With HSE06, we obtain for rhombohedral MnMg3I8 (R-3m) a highest Mn on-site moment magnitude within atom-centered spheres of 4.62 μ_B.

Calculations on tetragonal Os2CeLaP2O2 (P4mm) with HSE06 yield a highest Ce on-site moment magnitude within atom-centered spheres of 0.90 μ_B.

With HSE06, we obtain for RbBa2OsO6 (P21/c) a highest Os on-site moment magnitude within atom-centered spheres of 0.42 μ_B.

Calculations on tetragonal RhCa2O4 (I41/acd) with HSE06 yield a highest Rh on-site moment magnitude within atom-centered spheres of 0.56 μ_B and a highest O on-site moment magnitude within atom-centered spheres of 0.11 μ_B.

With HSE06, we obtain for monoclinic Cu2Ge3O8 (C2/m) a highest Cu on-site moment magnitude within atom-centered spheres of 0.78 μ_B and a highest O on-site moment magnitude within atom-centered spheres of 0.10 μ_B.

With HSE06, we obtain for monoclinic CdKRb2F6 (P21/c) a highest F on-site moment magnitude within atom-centered spheres of 0.23 μ_B and a highest Cd on-site moment magnitude within atom-centered spheres of 0.23 μ_B.

With HSE06, we obtain for monoclinic Mo2CuO7 (P2/c) a highest Cu on-site moment magnitude within atom-centered spheres of 0.79 μ_B.

With HSE06, we obtain for trigonal CrAgNaBr6 (P312) a highest Cr on-site moment magnitude within atom-centered spheres of 2.92 μ_B, a highest Ag on-site moment magnitude within atom-centered spheres of 0.26 μ_B and a highest Br on-site moment magnitude within atom-centered spheres of 0.12 μ_B.

Calculations on monoclinic Ce2RbBr6 (C2/c) with HSE06 yield a highest Ce on-site moment magnitude within atom-centered spheres of 1.28 μ_B.

With HSE06, we obtain for monoclinic MnMgBi2O6 (P21/c) a highest Mn on-site moment magnitude within atom-centered spheres of 2.62 μ_B.

Calculations on Mn15CrO32 (C2/m) with HSE06 yield a highest Mn on-site moment magnitude within atom-centered spheres of 2.70 μ_B and a highest Cr on-site moment magnitude within atom-centered spheres of 1.77 μ_B.

Calculations on tetragonal FeMnSbO6 (P42nm) with HSE06 yield a highest Fe on-site moment magnitude within atom-centered spheres of 4.05 μ_B and a highest Mn on-site moment magnitude within atom-centered spheres of 2.67 μ_B.

With HSE06, we obtain for cubic NiPb2TeO6 (Fm-3m) a highest Ni on-site moment magnitude within atom-centered spheres of 1.73 μ_B.

Calculations on trigonal IrRhMnO6 (P-31c) with HSE06 yield a highest Mn on-site moment magnitude within atom-centered spheres of 3.72 μ_B, a highest Ir on-site moment magnitude within atom-centered spheres of 0.93 μ_B, a highest Rh on-site moment magnitude within atom-centered spheres of 0.34 μ_B and a highest O on-site moment magnitude within atom-centered spheres of 0.24 μ_B.

With HSE06, we obtain for rhombohedral HfCoF6 (R-3m) a highest Co on-site moment magnitude within atom-centered spheres of 2.67 μ_B.

Calculations on Cr3SBr4Cl3 (P3m1) with HSE06 yield a highest Cr on-site moment magnitude within atom-centered spheres of 2.85 μ_B and a highest S on-site moment magnitude within atom-centered spheres of 0.19 μ_B.

With HSE06, we obtain for monoclinic Mn6P7O24 (P21/m) a highest Mn on-site moment magnitude within atom-centered spheres of 4.20 μ_B.

Calculations on tetragonal Ni5SbAs (P4/mmm) with HSE06 yield a highest Ni on-site moment magnitude within atom-centered spheres of 0.32 μ_B.

With HSE06, we obtain for orthorhombic NiEr2BaO5 (Immm) (remark: 4f moments left out) a highest Ni on-site moment magnitude within atom-centered spheres of 1.62 μ_B. As measured, it has an ordered moment of 1.54 μB (for Ni, 4 K, neutron powder diffraction).

Calculations on orthorhombic NiPS (Pmn21) with HSE06 yield a highest Ni on-site moment magnitude within atom-centered spheres of 1.02 μ_B.

Calculations on monoclinic CrN6H18I7 (C2/m) with HSE06 yield a highest Cr on-site moment magnitude within atom-centered spheres of 2.57 μ_B.

With HSE06, we obtain for NaLi3NiTeO6 (C2) a highest Ni on-site moment magnitude within atom-centered spheres of 1.71 μ_B.

With HSE06, we obtain for CaMnZnH6 (P63/mmc) a highest Mn on-site moment magnitude within atom-centered spheres of 0.74 μ_B.

With HSE06, we obtain for triclinic C16H20Cl2CuN8O6 (P-1) a highest Cu on-site moment magnitude within atom-centered spheres of 0.70 μ_B.